Simulation summary

With DFT (PBE), we obtain for a 2D sheet of TaSnTe₄ a lowest Γ-point phonon frequency excluding acoustic modes (imaginary reported as negative) of 14.47 cm^-1. Calculations on Y6TaNbO14 (space group C2/m) (+1.5% biaxial strain in the (010) plane, other dimensions held) with DFT (PBE) yield a calculated E_gap of 3.01 eV. Calculations on cubic Sc₃InN₄ (space group Pm3̄m) with r2SCAN meta-GGA yield an E_f of -1.58 eV atom⁻¹. Calculations on cubic La₂TiVO₆ (space group Fm3̄m) with DFT-LDA yield an average volume per atom of 11.3 Å³ per atom. With DFT (PBEsol), we obtain for InGa4BN6 (space group Cm) an average of the 4 shortest interatomic distances from the B site of 1.715 angstrom. With revPBE+D3(BJ), we obtain for 2H delafossite copper indium oxide (biaxially strained by +3.6% in the (0001) plane) an average volume per atom of 14.6 Å³ per atom. As measured, unstrained CuInO2 (R-3m) has a volume of 13.60 Å³/atom (diffraction). With Stillinger-Weber (force field), we obtain for orthorhombic Hg₃SSeTe (space group Imm2) an average volume per atom of 28.8 Å³ per atom. With revTPSS, we obtain for trigonal CSi₃O₈ (space group P3m1) (remark: doubtful: it includes the strain energy of another functional's geometry) an E_f of -2.18 eV atom⁻¹. Calculations on titania(B) (space group C2/m) (under uniaxial strain of -2% in the [010] direction) with GFN1-xTB (tight binding) (remark: doubtful) yield an effective mass of electrons of 2.41 mₑ. Measurements on unstrained TiO2 (anatase, I41/amd) find an electron mass of 1 m_e (approximate). Calculations on Nb2AgCu3 (space group P3m1) with SevenNet-0 (machine-learned potential) yield a bulk modulus B_0 of 113 GPa. With PBE+U, we obtain for tetragonal CoZnV₄O₈ (space group I4̄) an average volume per atom of 11.2 Å³ per atom. With DFT (PBE), we obtain for tetragonal ZrSiO₄ (zirconium orthosilicate) (space group P4̄m2) an orientationally averaged effective hole mass (harmonic average) of 1.932 mₑ. Calculations on CsCl-type rubidium iodide (biaxially strained by -2% in the (001) plane) with PET-MAD-S 1.6+D3(BJ) (machine-learned potential) yield an average volume per atom of 40.5 Å³ per atom. In experiments on unstrained RbI (Fm-3m), the volume is 49.21 Å³/atom (diffraction). Calculations on a 2D sheet of Ge₂TeSe with HSE06@PBE (remark: doubtful) yield an ionisation energy of 4.51 eV. Calculations on cubic GeSnO₃ (space group Pm3̄m) with MACE-MPA-0 (machine-learned potential) yield an average volume per atom of 13.2 Å³ per atom. Calculations on B20 MnSi (space group P213) (-2.25% biaxial strain in the (001) plane) with DFT-LDA yield a total magnetic moment per atom of 0.24 μB per atom. As measured, unstrained MnSi (P213) has a saturation moment per atom of 0.2 μB (magnetization measurement). With DFT (PBE), we obtain for tetragonal Sr₂SnTiO₆ (space group P4/mmm) (starting from the P4/mmm structure) a calculated E_gap of 1.99 eV. Calculations on monoclinic HfSi₃O₈ (space group P2) with SevenNet-0 (machine-learned potential) yield an average volume per atom of 8.9 Å³ per atom. With LAK, we obtain for trigonal MgZn₂S₂Se (space group P3m1) an effective mass of electrons of 0.22 mₑ. With HSE06@PBE, we obtain for InGa2Al3N6 (space group Cm) (+6.75% shear strain between [010] and [100]) a calculated E_g (direct) of 3.090 eV. With DFT (PBEsol), we obtain for trigonal Ga₂NP (space group P3m1) (cell parameters taken from Al₂NP) a density of states N(E) averaged over approximately E_F ± 0.2 eV of 0.082 states/eV per atom. With r2SCAN meta-GGA, we obtain for trigonal RbAgI₂ (space group P3̄m1) (2 GPa) a calculated E_g (direct) of 3.015 eV. Calculations on monoclinic BaSrSi₄ (space group P2/m) with DFT-LDA yield an E_f of -0.49 eV atom⁻¹. Calculations on rhombohedral LiNbS₃ (space group R3c) with r2SCAN+rVV10 (remark: doubtful: it includes the strain energy of another functional's geometry) yield an E_f of -1.17 eV atom⁻¹.